Simulation summary

[r2SCAN+rVV10] Ba₂BiF (P4/nmm, No. 129): density ρ = 6.32 g cm⁻³, decomposition energy ΔEd (compound minus competing phases) = 4 meV atom⁻¹, E_coh = 4.31 eV/atom
[r2SCAN] Sr2Ir2SnC (Immm): E_f = -0.57 eV/atom
[HSE06] BeBrF (Cmc21): cell volume per atom = 22.3 Å3/atom
[r2SCAN+rVV10] CaBi₂Te₄ (R3̄m, No. 166): E_f = -0.72 eV/atom
[HSE06] CsCd3ScS5 (R3m): calculated smallest direct gap = 2.68 eV
[r2SCAN] K2PdSb2 (Cmcm), no spin: density ρ = 4.30 g cm⁻³, E_coh = 2.77 eV/atom
[r2SCAN+rVV10] Hf₅Sn₂Te₂S₁₀ (C2/m, No. 12): E_f = -1.42 eV/atom
[r2SCAN+rVV10] Cs₂LiGdCl₆ elpasolite: density ρ = 3.76 g cm⁻³, decomposition energy ΔEd (compound minus competing phases) = -27 meV atom⁻¹, E_coh = 4.05 eV/atom
[r2SCAN+rVV10] TlMg2Br6 (P-1): density ρ = 4.71 g cm⁻³, E_coh = 2.97 eV/atom
[derived from G0W0 with the Bethe-Salpeter equation (from r2SCAN)] MgAl₂H₈ (P2, No. 3): calculated distance of the optical gap E_opt from 5.2 eV = 0.52 eV
[r2SCAN+U+rVV10] SrCaFe2O4 (I-42m): density ρ = 4.78 g cm⁻³, decomposition energy ΔEd (compound minus competing phases) = 38 meV atom⁻¹
[r2SCAN] Ce₂RhIn₈ (P4/mmm, No. 123): cell volume per atom = 24.5 Å3/atom; vs experimental value: volume = 24.25 Å³/atom (298 K, diffraction)
[r2SCAN] RhSn₂ (I4/mcm, No. 140): density ρ = 9.56 g cm⁻³, decomposition energy ΔEd (compound minus competing phases) = 51 meV atom⁻¹, E_coh = 4.34 eV/atom, total density of states (TDOS) at EF = 0.39 per eV per atom; vs experimental value: RhSn2 (CoGe2 type): density = 9.39 g/cm³ (low-temperature form)
[PBE] BaZnB₂O₅ (C2, No. 5): density ρ = 4.09 g cm⁻³, decomposition energy ΔEd (compound minus competing phases) = 9 meV atom⁻¹, E_coh = 5.87 eV/atom
[r2SCAN+rVV10] Th2N2Te (I4/mmm): E_f = -2.12 eV/atom
[r2SCAN] Si₃ON₃F (Pm, No. 6): cell volume per atom = 13.8 Å3/atom